- cubic cesium lead chloride: PBE+D3 calculated band gap 2.1 eV
- lanthanum copper oxysulfide (P4/nmm), at the r²SCAN equilibrium geometry: mTASK calculated band gap 2.5 eV; vs measured: band gap = 3.14 eV (tetragonal layered LaCuOS-type, powder, optical absorption edge)
- orthorhombic silver niobate (Pbcm): HSE06 hybrid DFT calculated band gap 3.4 eV; vs measured: band gap = 2.8 eV (polycrystal, UV-vis absorption)
- Tl2S (R3): r2SCANh calculated band gap 1.5 eV; vs measured: band gap = 1.12 eV (anti-CdI2-type superstructure, optical absorption)
- rubidium antimonide (RbSb) (P2$_1$2$_1$2$_1$), geometry: r2SCAN-rVV10: HSE06 with spin-orbit coupling calculated band gap 1.1 eV; vs measured: band gap = 0.88 eV
- monoclinic WO3 (P21/c), on the r2SCAN structure: HLE17 calculated band gap 1.8 eV; vs measured: band gap = 2.8 eV (n-type)
- calcium hexaboride (Pm$\bar{3}$m): HSEsol calculated band gap 0.3 eV; vs measured: band gap = 1.0 eV
- sillenite Bi$_{12}$GeO$_{20}$, at the r²SCAN equilibrium geometry: TASK calculated band gap 3.9 eV; vs measured: band gap = 3.25 eV (photoconductivity)
- molybdenum diiodide (Cmce): PBE0 (remark: it relaxed far from the starting structure) calculated band gap 3.4 eV
- spinel cadmium chromium sulfide: r2SCAN+rVV10 calculated band gap 1.3 eV; vs measured: optical gap = 1.57 eV (optical absorption edge at room temperature)
- lanthanum copper oxyselenide (P4/nmm): r2SCAN+rVV10 calculated band gap 1.8 eV; vs measured: band gap = 2.8 eV (powder, diffuse reflectance absorption edge)
- Cu2ZnSiS4 (Pmn21): PBE0 calculated band gap 3.4 eV; vs measured: band gap = 3.04 eV (orthorhombic, wurtzite-derived)
- wurtzite-derived Zn$_2$PN$_3$: r2SCAN0 calculated band gap 5.3 eV; vs measured: band gap = 4.2 eV (powder, N K-edge X-ray emission and absorption spectroscopy)
- LaSbS$_2$Br$_2$ (P2$_1$/c), geometry: r2SCAN-rVV10: r2SCANh calculated band gap 3.0 eV
- NaSc(SeO3)2 (Pnma, no. 62), r2SCAN-optimized structure: G₀W₀@HSE06 calculated band gap 7.0 eV; vs measured: optical gap = 5.5 eV (298 K, UV-vis diffuse reflectance)
- NaBO2 (R-3c): B3LYP calculated band gap 6.1 eV